non-SCC DFTB+LJ (tight binding) gives boron nitride [P-6m2] (-1.5% equibiaxial strain in (0001)) (remark: doubtful) an effective mass of electrons of 0.75 m₀.

PBEsol gives argutite (germania) (+0.75% equibiaxial strain in (001)) an average volume per atom of 9.5 Å³/atom. Measurements on unstrained GeO2 (P42/mnm) find a volume of 9.26 Å³/atom (diffraction).

LDA predicts that C15 CaIr2 [Fd-3m] (on the lattice of YIr2) has a mean density of states in a window of roughly ±0.2 eV centred on EF of 0.967 states/eV per atom.

PBEsol predicts that ordered K1.75Li0.25S [P-43m] has an average volume per atom of 31.0 Å³/atom.

PBE+D3(BJ) predicts that ordered Cd0.5Zn0.5S [P-4m2] (-2.4% equibiaxial strain in (001)) has a calculated bandgap of 1.58 eV.

PBE predicts that rock-salt LiBr [Fm-3m] has an incompressibility of 26 GPa. Experiment gives LiBr (Fm-3m) a bulk modulus of 23.8 GPa (NaCl structure, 298 K, adiabatic).

mBJ predicts that wurtzite zinc selenide [P63mc] (pressure: 0.5 GPa) has a hole effective mass (harmonic mean over directions) of 0.443 m₀. When ZnSe (zincblende, F-43m) at ambient pressure is measured, the hole mass is 0.6 m_e (300 K).

PBEsol predicts that zinc telluride (pressure: 1 GPa) has a lattice parameter a of 6.029 Å, a density ρ of 5.848 g/cm3, a mean nearest-neighbour (NN) spacing of 2.611 Å, a minimum first-shell coordination distance d_min of Zn of 2.611 Å, a d_max from Zn to its first coordination shell of 2.611 Å and a change in cell volume of -1.737 %. Experiment gives ZnTe (F-43m) at ambient pressure a = 6.1 Å (bulk). Experiment gives ZnTe (cubic, F-43m) at ambient pressure a density of 5.67 g/cm³ (single crystal).